Simulation summary

orthorhombic Cu2NiSn (Amm2, orthorhombic); DFT (PBE) (remark: doubtful: it includes the strain energy of another functional's geometry); heat of formation: -0.04 eV atom⁻¹; vs lab value: Cu2NiSn (alloy, Fm-3m): formation enthalpy = -56.39 kJ/mol, or -0.1461 eV/atom (298 K, tin solution drop calorimetry)
monoclinic In3Ga2AlSb6 (Cm, monoclinic); rVV10 (remark: doubtful: it includes the strain energy of another functional's geometry); heat of formation: -0.09 eV atom⁻¹
monoclinic MoW3Si8 (C2/m, monoclinic); MACE-MPA-0 (machine-learned potential); heat of formation: -0.40 eV atom⁻¹
NbW2Ga6 (C222); PET-MAD-S 1.6 (machine-learned potential); heat of formation: -0.02 eV atom⁻¹
cubic CsSe2O6 (Fd-3m, cubic); MACE-MPA-0 (machine-learned potential); heat of formation: -0.82 eV atom⁻¹
rhombohedral InSbSe2Te (R3m, rhombohedral); PBE+D3(BJ); heat of formation: -0.29 eV atom⁻¹
TiMoN2 (P-3m1); PET-OMat-S (machine-learned potential); heat of formation: -1.01 eV atom⁻¹
tetragonal WO3 (P4/nmm, tetragonal); DFT (PBEsol) (remark: doubtful: it includes the strain energy of another functional's geometry); heat of formation: -2.20 eV atom⁻¹; vs lab value: WO3 (P21/c): formation enthalpy = -842.9 kJ/mol
monoclinic VSnTe4 (P2/m, monoclinic); r2SCAN meta-GGA (remark: doubtful: it includes the strain energy of another functional's geometry); heat of formation: -0.25 eV atom⁻¹
PbCdSe2 (P3m1); PET-OMAD-S (machine-learned potential); heat of formation: -0.40 eV atom⁻¹
Sr2NiAsO6 (Fm-3m); PBE+U; heat of formation: -2.23 eV atom⁻¹
LaPtSn (P-62m); DFT (PBEsol); heat of formation: -1.10 eV atom⁻¹
orthorhombic Hf3MoN4 (Cmmm, orthorhombic); DFT (PBE) (remark: doubtful: it includes the strain energy of another functional's geometry); heat of formation: -1.54 eV atom⁻¹
rhombohedral Y2Sc2InN5 (R3m, rhombohedral); DFT (PBE) (remark: doubtful: it includes the strain energy of another functional's geometry); heat of formation: -1.35 eV atom⁻¹
trigonal LiInTe2 (P3m1, trigonal); DFT-LDA; heat of formation: -0.52 eV atom⁻¹
MgZnO2 (P3m1), P3m1 order with 38% unlike pairs; DFT (PBE) (remark: doubtful: it includes the strain energy of another functional's geometry); heat of formation: -1.94 eV atom⁻¹
orthorhombic GeSiO4 (Imm2, orthorhombic); TPSS; heat of formation: -2.17 eV atom⁻¹
hexagonal ZrSiC2 (P63mc, hexagonal); PET-MAD-S 1.6 (machine-learned potential); heat of formation: -0.05 eV atom⁻¹
W3Ru2Si10 (C2/m); PET-OMat-S (machine-learned potential); heat of formation: -0.30 eV atom⁻¹
tetragonal SnPb4Ge5 (I-4, tetragonal); r2SCAN meta-GGA; heat of formation: 0.19 eV atom⁻¹
monoclinic Bi4NO4Br (C2/m, monoclinic); SevenNet-0 (machine-learned potential); heat of formation: -0.78 eV atom⁻¹
orthorhombic RbNa2NiO3 (Pmmn, orthorhombic); PBE+U; heat of formation: -1.35 eV atom⁻¹
orthorhombic Cd5SSe2Te2 (Imm2, orthorhombic); DFT (PBEsol); heat of formation: -0.37 eV atom⁻¹
AlNbO4 (P-4m2); DFT (PBE) (remark: doubtful: it includes the strain energy of another functional's geometry); heat of formation: -2.60 eV atom⁻¹
monoclinic ZrGe3Si2N8 (Pm, monoclinic); r2SCAN meta-GGA; heat of formation: -0.69 eV atom⁻¹
rhombohedral In2PSb (R3m, rhombohedral); DFT (PBE); heat of formation: -0.12 eV atom⁻¹
trigonal Pb2Mg2S3Se (P3m1, trigonal); rev-vdW-DF2 (remark: doubtful: it includes the strain energy of another functional's geometry); heat of formation: -0.89 eV atom⁻¹
orthorhombic AlBP2 (Amm2, orthorhombic); rVV10; heat of formation: 0.08 eV atom⁻¹
rhombohedral AlInC3N6 (R3c, rhombohedral); MACE-MPA-0 (machine-learned potential); heat of formation: -0.28 eV atom⁻¹
rhombohedral Al5As4Sb (R3m, rhombohedral); DFT (PBE); heat of formation: -0.40 eV atom⁻¹
HfZr (R-3m); DFT (PBE) (remark: doubtful: it includes the strain energy of another functional's geometry); heat of formation: 0.07 eV atom⁻¹
monoclinic Pd3PtGe2Sn2 (Pm, monoclinic); vdW-DF (remark: doubtful: it includes the strain energy of another functional's geometry); heat of formation: -0.27 eV atom⁻¹